Ga$_6$Hf$_{10}$N (#162) was studied in r2SCAN, where its a-axis lattice constant equals 7.924 Å, its length of lattice vector c equals 5.655 Å, its ρ$_{calc}$ equals 11.97 g/cc, its average nearest-neighbor distance equals 2.576 Å, its d$_{min}$(Ga–first shell) equals 2.744 Å and its first-shell Ga bond distance (max.) equals 3.460 Å.
Within PBEsol, Mn2B2Ge (Cmmm) is found to have an a-axis lattice constant of 2.961 Å, a length of lattice vector b of 10.86 Å, a length of lattice vector c of 2.814 Å, a ρ$_{calc}$ of 7.492 g/cc and an average nearest-neighbor distance of 1.996 Å.
Within r2SCAN, Nb$_5$LaK$_2$O$_{15}$ (#127) is found to have an a-axis lattice constant of 12.62 Å, a length of lattice vector c of 3.919 Å, a ρ$_{calc}$ of 4.900 g/cc, an average nearest-neighbor distance of 2.053 Å, a d$_{min}$(O–first shell) of 1.894 Å and a first-shell O bond distance (max.) of 2.075 Å.
Nb$_2$Y$_5$O$_{12}$ (#12) (-1% biaxial strain in the (001) plane) was studied in r2SCAN, where its a-axis lattice constant equals 12.22 Å, its length of lattice vector b equals 5.804 Å, its length of lattice vector c equals 7.430 Å, its ρ$_{calc}$ equals 5.424 g/cc, its average nearest-neighbor distance equals 2.121 Å and its d$_{min}$(Y–first shell) equals 2.268 Å.
CuAlSe2 (P42/m) was studied in r2SCAN, where its a-axis lattice constant equals 5.856 Å, its length of lattice vector c equals 6.142 Å, its ρ$_{calc}$ equals 3.918 g/cc and its average nearest-neighbor distance equals 2.308 Å. When CuAlSe2 (chalcopyrite, I-42d) is measured, the density is 4.7 g/cm³.
Pd$_2$La$_3$Ge$_4$ (#12) (-0.5% uniaxial strain along [010]) was studied in r2SCAN, where its a-axis lattice constant equals 11.49 Å, its length of lattice vector b equals 4.312 Å, its length of lattice vector c equals 8.622 Å, its ρ$_{calc}$ equals 7.301 g/cc, its average nearest-neighbor distance equals 2.728 Å and its d$_{min}$(La–first shell) equals 3.240 Å.
Ga5H9 (I4mm) (at 2 GPa) was studied in HSE06+D3, where its a-axis lattice constant equals 8.315 Å, its ρ$_{calc}$ equals 3.018 g/cc, its average nearest-neighbor distance equals 1.590 Å, its d$_{min}$(Ga–first shell) equals 1.503 Å, its first-shell Ga bond distance (max.) equals 1.526 Å and its relative volume change equals -19.04 %.
HfZr2S3Te3 (Cm) (+2.4% biaxial strain in the (001) plane) was studied in r2SCAN+D3(BJ), where its a-axis lattice constant equals 20.18 Å, its length of lattice vector b equals 3.877 Å, its length of lattice vector c equals 6.441 Å, its ρ$_{calc}$ equals 5.560 g/cc, its average nearest-neighbor distance equals 2.660 Å and its d$_{min}$(S–first shell) equals 2.495 Å.
Within PBEsol, α-cristobalite GeO2 (P41212) (-1.6% uniaxial strain along [110]) is found to have an a-axis lattice constant of 4.953 Å, a length of lattice vector c of 7.209 Å, a ρ$_{calc}$ of 3.930 g/cc, an average nearest-neighbor distance of 1.754 Å, a d$_{min}$(O–first shell) of 1.754 Å and a first-shell O bond distance (max.) of 1.758 Å. Measurements on unstrained GeO2 (α, tetragonal, P42/mnm) find a density of 6.239 g/cm³ (293 K). Measurements on unstrained GeO2 (α-cristobalite type, P41212) find a = 4.99, c = 7.06 Å.
FeCo2Pt5 (Cmmm) was studied in r2SCAN, where its a-axis lattice constant equals 7.676 Å, its length of lattice vector b equals 7.692 Å, its length of lattice vector c equals 3.830 Å, its ρ$_{calc}$ equals 16.87 g/cc and its average nearest-neighbor distance equals 2.667 Å.
Al$_5$InAs$_4$P$_2$ (#156) (at 6 GPa) was studied in HSE06, where its a-axis lattice constant equals 3.916 Å, its length of lattice vector c equals 19.33 Å, its ρ$_{calc}$ equals 3.954 g/cc, its average nearest-neighbor distance equals 2.380 Å, its d$_{min}$(As–first shell) equals 2.398 Å and its first-shell As bond distance (max.) equals 2.570 Å.
Sb$_2$Se$_2$Te (#166) (-1% uniaxial strain along [0001]) was studied in HSE06+D3, where its a-axis lattice constant equals 4.095 Å, its length of lattice vector c equals 29.40 Å, its ρ$_{calc}$ equals 6.172 g/cc, its average nearest-neighbor distance equals 2.857 Å, its d$_{min}$(Te–first shell) equals 3.124 Å and its first-shell Te bond distance (max.) equals 3.124 Å. When unstrained Sb2Se2Te (hexagonal, R-3m) is measured, a = 4.12, c = 29.5 Å (single crystal, approximate, end of single-phase solid solution range).
C4H6N2O4 (P-1) (at 3 GPa) was studied in r2SCAN+D3(BJ), where its a-axis lattice constant equals 5.225 Å, its length of lattice vector b equals 6.843 Å, its length of lattice vector c equals 7.795 Å, its ρ$_{calc}$ equals 1.960 g/cc, its average nearest-neighbor distance equals 1.130 Å and its d$_{min}$(C–first shell) equals 1.082 Å. When C4H6N2O4 (P-1) is measured, a = 5.503, b = 7.058, c = 8.272 Å (single crystal, 150 K, single-crystal X-ray diffraction, on the paper's own axes).
Within r2SCAN+rVV10, Ge2SSe (Pmn21) is found to have an a-axis lattice constant of 3.706 Å, a length of lattice vector b of 10.74 Å, a length of lattice vector c of 4.486 Å, a ρ$_{calc}$ of 4.769 g/cc and an average nearest-neighbor distance of 2.481 Å.
C$_{12}$H$_{20}$CoN$_2$O$_{12}$ (#12) (at 1 GPa) was studied in rVV10, where its a-axis lattice constant equals 11.74 Å, its length of lattice vector b equals 9.441 Å, its length of lattice vector c equals 7.453 Å, its ρ$_{calc}$ equals 1.782 g/cc, its average nearest-neighbor distance equals 1.128 Å and its d$_{min}$(C–first shell) equals 1.085 Å.
HgCd$_4$Te$_2$Se$_3$ (#8) (-1.5% biaxial strain in the (100) plane) was studied in r2SCAN, where its a-axis lattice constant equals 7.859 Å, its length of lattice vector b equals 4.402 Å, its length of lattice vector c equals 18.13 Å, its ρ$_{calc}$ equals 6.114 g/cc, its average nearest-neighbor distance equals 2.683 Å and its d$_{min}$(Hg–first shell) equals 2.676 Å.
ordered NaSi$_{0.75}$Ge$_{0.25}$ (#25) was studied in r2SCAN, where its a-axis lattice constant equals 3.822 Å, its length of lattice vector b equals 4.685 Å, its length of lattice vector c equals 10.67 Å, its ρ$_{calc}$ equals 2.163 g/cc, its average nearest-neighbor distance equals 2.712 Å and its d$_{min}$(Na–first shell) equals 3.072 Å.
Cd$_5$Ru$_6$P (#71) (at 20 GPa) was studied in r2SCAN, where its a-axis lattice constant equals 4.266 Å, its length of lattice vector b equals 6.402 Å, its length of lattice vector c equals 12.68 Å, its ρ$_{calc}$ equals 11.50 g/cc, its average nearest-neighbor distance equals 2.499 Å and its d$_{min}$(Cd–first shell) equals 2.592 Å.
Within PBEsol, Fe$_5$Si (#189) is found to have an a-axis lattice constant of 4.223 Å, a length of lattice vector c of 3.966 Å, a ρ$_{calc}$ of 8.329 g/cc, an average nearest-neighbor distance of 2.429 Å, a d$_{min}$(Si–first shell) of 2.428 Å and a first-shell Si bond distance (max.) of 2.438 Å.
Within HSE06+D3, SiSSe (#14) (+1% uniaxial strain along [001]) is found to have an a-axis lattice constant of 6.829 Å, a length of lattice vector b of 7.772 Å, a length of lattice vector c of 6.244 Å, a ρ$_{calc}$ of 2.930 g/cc, an average nearest-neighbor distance of 2.175 Å and a d$_{min}$(S–first shell) of 2.130 Å. When unstrained SiSSe (phase not stated) is measured, the density is 2.67 g/cm³ (orthorhombic, shock-synthesised, X-ray density).
Within HSE06, In$_2$K$_2$S$_3$Te (#5) (-1% biaxial strain in the (010) plane) is found to have an a-axis lattice constant of 11.73 Å, a length of lattice vector b of 7.278 Å, a length of lattice vector c of 7.356 Å, a ρ$_{calc}$ of 3.437 g/cc, an average nearest-neighbor distance of 2.663 Å and a d$_{min}$(Te–first shell) of 2.786 Å.
PtGe$_3$Ni$_2$Si$_3$ (#38) (at 12 GPa) was studied in r2SCAN, where its a-axis lattice constant equals 3.657 Å, its length of lattice vector b equals 10.32 Å, its length of lattice vector c equals 6.488 Å, its ρ$_{calc}$ equals 8.336 g/cc, its average nearest-neighbor distance equals 2.400 Å and its d$_{min}$(Ni–first shell) equals 2.349 Å.
Within HSE06, bismuth trifluoride (#194) is found to have an a-axis lattice constant of 4.086 Å, a length of lattice vector c of 7.166 Å, a ρ$_{calc}$ of 8.525 g/cc and an average nearest-neighbor distance of 2.349 Å. Measurements on BiF3 (phase not stated) find a density of 8.3 g/cm³.
Within r2SCAN, CdSn5Te6 (C2/m) (+3% biaxial strain in the (001) plane) is found to have an a-axis lattice constant of 7.969 Å, a length of lattice vector b of 13.81 Å, a length of lattice vector c of 7.555 Å, a ρ$_{calc}$ of 6.274 g/cc, an average nearest-neighbor distance of 3.153 Å and a d$_{min}$(Sn–first shell) of 3.183 Å.
Rh$_5$Ru$_5$Cr$_2$ (#47) was studied in r2SCAN, where its a-axis lattice constant equals 3.766 Å, its length of lattice vector b equals 3.802 Å, its length of lattice vector c equals 11.15 Å, its ρ$_{calc}$ equals 11.69 g/cc and its average nearest-neighbor distance equals 2.609 Å.
Within r2SCAN, Pt$_2$Fe$_2$Zr$_4$SbAs$_3$ (#5) is found to have an a-axis lattice constant of 13.43 Å, a length of lattice vector b of 6.094 Å, a length of lattice vector c of 6.112 Å, a ρ$_{calc}$ of 9.024 g/cc, an average nearest-neighbor distance of 2.558 Å and a β angle of the conventional unit cell of 116.8 deg.
Within r2SCAN+rVV10, SrGe$_2$P$_2$ (#166) (-1.5% uniaxial strain along [0001]) is found to have an a-axis lattice constant of 3.888 Å, a length of lattice vector c of 24.77 Å, a ρ$_{calc}$ of 4.529 g/cc, an average nearest-neighbor distance of 2.616 Å, a d$_{min}$(Ge–first shell) of 2.515 Å and a first-shell Ge bond distance (max.) of 2.515 Å.
Au$_4$Ti (#62) (+1.5% biaxial strain in the (001) plane) was studied in r2SCAN, where its a-axis lattice constant equals 5.056 Å, its length of lattice vector b equals 4.888 Å, its length of lattice vector c equals 14.00 Å, its ρ$_{calc}$ equals 16.05 g/cc, its average nearest-neighbor distance equals 2.762 Å and its d$_{min}$(Au–first shell) equals 2.745 Å.
Within HSE06, FeSeO (#14) (at 10 GPa) is found to have an a-axis lattice constant of 5.236 Å, a length of lattice vector b of 5.132 Å, a length of lattice vector c of 5.251 Å, a ρ$_{calc}$ of 7.313 g/cc, an average nearest-neighbor distance of 1.891 Å and a d$_{min}$(O–first shell) of 1.835 Å.
Within PBEsol, BaMg2Ag4 (I4/mmm) is found to have an a-axis lattice constant of 7.254 Å, a length of lattice vector c of 5.728 Å, a ρ$_{calc}$ of 6.804 g/cc and an average nearest-neighbor distance of 2.862 Å.
Within PBEsol, Ru$_3$CrLa$_2$P$_4$ (#115) is found to have an a-axis lattice constant of 4.153 Å, a length of lattice vector c of 9.558 Å, a ρ$_{calc}$ of 7.626 g/cc and an average nearest-neighbor distance of 2.523 Å.
Within PBEsol, Al$_4$Co$_5$Ti$_3$ (#25) (+1.5% biaxial strain in the (010) plane) is found to have an a-axis lattice constant of 2.902 Å, a length of lattice vector b of 4.025 Å, a length of lattice vector c of 13.27 Å, a ρ$_{calc}$ of 5.851 g/cc, an average nearest-neighbor distance of 2.494 Å and a d$_{min}$(Al–first shell) of 2.463 Å.